{"compound": "tetragonal AlBP2", "space_group": "I-42d", "method": "DFT-r2SCAN", "mean atomic volume [Å^3/atom]": 15.7}
{"compound": "trigonal Ba7O6", "space_group": "P-3m1", "method": "r2SCAN+rVV10", "mean atomic volume [Å^3/atom]": 23.5}
{"compound": "AgScP2S6", "space_group": "P-31c", "method": "r2SCAN+rVV10", "mean atomic volume [Å^3/atom]": 21.2, "experiment": "volume = 21.28 Å³/atom (diffraction)"}
{"compound": "Cs3In2As3", "space_group": "Cmme", "method": "DFT-r2SCAN", "mean atomic volume [Å^3/atom]": 40.1}
{"compound": "monoclinic HgZnSi2As4", "space_group": "Pc", "method": "HSEsol", "mean atomic volume [Å^3/atom]": 22.2}
{"compound": "orthorhombic Hf4GaC2", "space_group": "Cmcm", "method": "DFT-r2SCAN", "mean atomic volume [Å^3/atom]": 15.7}
{"compound": "monoclinic Te2Se", "space_group": "P2/c", "method": "DFT-r2SCAN", "mean atomic volume [Å^3/atom]": 35.9}
{"compound": "tetragonal IrOs2O6", "space_group": "P42/mnm", "method": "DFT-r2SCAN", "mean atomic volume [Å^3/atom]": 10.7}
{"compound": "Ru3OsGa4Al4", "space_group": "P4mm", "method": "DFT-r2SCAN", "mean atomic volume [Å^3/atom]": 13.9}
{"compound": "triclinic Hf3Sn5S12", "space_group": "P-1", "method": "r2SCAN+rVV10", "mean atomic volume [Å^3/atom]": 22.2}
{"compound": "orthorhombic SrDy2O4", "space_group": "Pnma", "method": "DFT-r2SCAN", "mean atomic volume [Å^3/atom]": 14.6}
{"compound": "tetragonal Na4Li2GeSbS2", "space_group": "P42/mcm", "method": "vdW-DF3-opt2", "mean atomic volume [Å^3/atom]": 20.8}
{"compound": "wurtzite BeS", "space_group": "P63mc", "method": "DFT-HSE06", "mean atomic volume [Å^3/atom]": 14.3}
{"compound": "tetragonal Ti3SnO8", "space_group": "P-4m2", "method": "r2SCAN+U", "mean atomic volume [Å^3/atom]": 12.1}
{"compound": "Pt2Hg", "space_group": "P-3m1", "method": "optB86b-vdW", "mean atomic volume [Å^3/atom]": 16.9}
{"compound": "C-type Sm2O3", "method": "DFT-r2SCAN", "mean atomic volume [Å^3/atom]": 16.3, "experiment": "volume = 16.25 Å³/atom (diffraction)"}
{"compound": "GaSeCl", "space_group": "Pnnm", "method": "HSE06+D3", "mean atomic volume [Å^3/atom]": 24.5}
{"compound": "orthorhombic MgZn2As2", "space_group": "Ibca", "method": "DFT-r2SCAN", "mean atomic volume [Å^3/atom]": 21.2}
{"compound": "rhombohedral Mg2B2O", "space_group": "R-3m", "method": "DFT (LDA)", "mean atomic volume [Å^3/atom]": 9.2}
{"compound": "ZrBeC", "space_group": "P63/mmc", "method": "DFT-r2SCAN", "mean atomic volume [Å^3/atom]": 10.4}
{"compound": "UWO6", "space_group": "R-3", "method": "r2SCAN+U", "mean atomic volume [Å^3/atom]": 14.9}
{"compound": "GaSi4C4N", "space_group": "R3m", "method": "HSEsol", "mean atomic volume [Å^3/atom]": 10.3}
{"compound": "orthorhombic SmTaO4", "space_group": "Cmc21", "method": "DFT-r2SCAN", "mean atomic volume [Å^3/atom]": 13.3}
{"compound": "tetragonal NaMnInF6", "space_group": "P42nm", "method": "r2SCAN+U", "mean atomic volume [Å^3/atom]": 13.8}